{"formula": "galaxite (manganese aluminum oxide)", "xc": "DFT-HSE06", "remark": "not the ground state; doubtful: two programs disagree under PBEsol", "enthalpy of formation [eV atom⁻¹]": -2.88, "measured": "formation enthalpy -501.4 kcal/mol (spinel, 298 K)"}
{"formula": "IrIn2O6", "sg": "Pnnm", "case": "(001) surface, 8.7 Å film", "xc": "DFT-PBEsol", "density of states within about 0.2 eV of the Fermi energy [states/eV per atom]": 0.536}
{"formula": "ordered Cu₃Ta₀.₅Nb₀.₅Se₄", "sg": "#216", "case": "As-on-Se substitution (As_Se) (next to 3 Cu and 1 Nb), As doping level: 12.5%", "xc": "DFT-HSE06", "computed max. energy gap near EF [eV]": 2.031, "computed energy of the lowest unoccupied state relative to the highest occupied state [eV]": 0.000}
{"formula": "MnPdPt4", "sg": "C2/m", "xc": "r2SCAN+rVV10", "remark": "not the ground state", "volume [Å^3/atom]": 14.9}
{"formula": "InBi", "sg": "P-6m2", "case": "(11-20) surface, 12.0 Å film", "xc": "DFT-PBEsol", "E_surf [J m⁻²]": 0.48}
{"formula": "trirutile-type nickel tantalate", "xc": "HSEsol", "largest local spin magnetic moment μ_spin [μB]": 1.750, "measured": "ordered moment 1.6 μB (for Ni, 1.5 K, neutron powder diffraction)"}
{"formula": "ScTa₂Ru", "sg": "#71", "xc": "PBEsol+DMFT", "largest lasting magnetic moment of any d shell in the paramagnetic regime [μB]": 0.059, "maximum short-time (τ = 0) d-shell moment [μB]": 1.471, "quasiparticle mass enhancement factor m*/mb": 1.019}
{"formula": "Ta₂O₅ (tantalum(V) oxide)", "sg": "#59", "case": "Y-on-Ta substitution (Y_Ta), Y doping level: 25%", "xc": "DFT-r2SCAN", "unit cell dimension a [angstrom]": 3.917, "b [angstrom]": 13.27, "c [angstrom]": 3.875, "average distance from the dopant site to its 6 nearest neighbors [angstrom]": 2.221, "relative change in volume per atom [%]": 3.996}
{"formula": "La₂RhNi₃Si₄", "sg": "#115", "case": "neutral La self-interstitial (Laᵢ), supercell size: 30 atoms, reference: pure elements", "xc": "DFT-PBEsol", "E_form [eV]": 4.84}
{"formula": "La₃Au₂Ag₃", "sg": "#189", "case": "(10-10) surface plane, film thickness 6.4 Å", "xc": "DFT-HSE06", "vacuum work function [eV]": 3.05}
{"formula": "MgPd₂Ga", "sg": "#123", "xc": "vdW-DF-C09", "density of states within about 0.4 eV of the Fermi energy [states/eV per atom]": 0.399}
{"formula": "Ca₂Zn₃Al", "sg": "#194", "xc": "DFT-r2SCAN", "volume [Å^3/atom]": 19.9}
{"formula": "MgZrPd₂", "sg": "#225", "case": "(110) surface plane, film thickness 4.6 Å", "xc": "EAM (force field)", "E_surf [J m⁻²]": 1.31}
{"formula": "Pd2NiAu3Sn6", "sg": "C2/m", "case": "(110) surface, 8.1 Å film", "xc": "DFT-r2SCAN", "E_surf [J m⁻²]": 0.93}
{"formula": "NiSe (nickel(II) selenide)", "sg": "#164", "case": "neutral vacant Se site (Va_Se), supercell of 36 atoms", "xc": "DFT-HSE06", "density of states within about 0.4 eV of the Fermi energy [states/eV per atom]": 0.535}
{"formula": "AgAl", "sg": "#227", "case": "(001) surface plane, film thickness 10.0 Å", "xc": "DFT (LDA)", "remark": "doubtful", "density of states within about 0.2 eV of the Fermi energy [states/eV per atom]": 0.385}
{"formula": "ordered In₀.₅Al₀.₅As₀.₅Sb₀.₅", "sg": "#156", "case": "(11-20) surface plane, film thickness 6.5 Å", "xc": "DFT-r2SCAN", "E_surf [J m⁻²]": 0.51}
{"formula": "ZnTe (zinc telluride)", "case": "Sn-on-Zn substitution (Sn_Zn), substitution level 1/16", "xc": "DFT-HSE06", "remark": "doubtful: it includes the strain energy of another functional's geometry", "ΔE_sub [eV]": 1.95}
{"formula": "InGa₃AsBiSb₂", "sg": "#42", "xc": "PET-OMAD-S (machine-learned potential)", "volume [Å^3/atom]": 29.1}
{"formula": "TiSi₇C₈", "sg": "#156", "case": "N-on-C substitution (N_C) (site 4 of 8), N doping level: 4.17%", "xc": "DFT-r2SCAN", "remark": "doubtful", "computed max. energy gap near EF [eV]": 1.114}
{"formula": "ordered Ca₃Sn₀.₂₅Si₀.₇₅O", "sg": "#6", "xc": "DFT-r2SCAN", "enthalpy of formation [eV atom⁻¹]": -1.68}
{"formula": "YScGa", "sg": "#129", "case": "Sm-on-Y substitution (Sm_Y), substitution level 1/8", "xc": "HISS", "DOS spin polarization near EF [%]": 46.36, "largest local spin magnetic moment μ_spin [μB]": 5.288}
{"formula": "Pd₅AuAs", "sg": "#123", "xc": "r2SCAN+SOC", "density of states within about 0.4 eV of the Fermi energy [states/eV per atom]": 0.499}
{"formula": "LaYRu₂Pb₂Si₂", "sg": "#2", "xc": "DFT-r2SCAN", "density of states within about 0.4 eV of the Fermi energy [states/eV per atom]": 0.397, "LaRuPbSi–YRuPbSi mixing energy (P21/m endmembers as reference) [meV atom⁻¹]": 8.278}
{"formula": "RaSr₃S₄", "sg": "#65", "xc": "r2SCAN0", "computed max. energy gap near EF [eV]": 4.257, "computed energy of the lowest unoccupied state relative to the highest occupied state [eV]": 4.257}
{"formula": "Rb₂PtH₆", "sg": "#225", "case": "(110) surface plane, film thickness 6.0 Å", "xc": "DFT-HSE06", "CBM depth below vacuum [eV]": 1.02}
{"formula": "Y₅InSe₄", "sg": "#87", "xc": "DFT-PBEsol", "bulk modulus [GPa]": 76}
{"formula": "GaBNP", "case": "neutral vacant N site (Va_N) in a sheet, supercell of 32 atoms", "xc": "HISS", "remark": "doubtful", "ionization potential (IP) [eV]": 4.62}
{"formula": "ordered Sn₀.₅Ge₀.₅Se₂", "sg": "#1", "xc": "DFT-r2SCAN", "remark": "doubtful: it includes the strain energy of another functional's geometry", "GeSe₂–SnSe₂ mixing energy (Fdd2 endmembers as reference) [meV atom⁻¹]": 7.511}
{"formula": "In₃N₂P", "sg": "#44", "case": "(100) surface plane, film thickness 3.7 Å", "xc": "DFT-r2SCAN", "mean NN distance [angstrom]": 2.136, "geometric slab thickness excluding atomic radii [angstrom]": 3.657, "smallest interatomic separation [angstrom]": 2.061}
{"formula": "Zr₄NbNi₅Sn₅", "sg": "#160", "case": "Al-on-Sn substitution (Al_Sn) (site 5 of 5), substitution level 1/15", "xc": "DFT-r2SCAN", "ΔE_sub [eV]": 0.14}
{"formula": "Ti₆Ni₇", "sg": "#166", "xc": "PET-OMat-S (machine-learned potential)", "volume [Å^3/atom]": 13.2}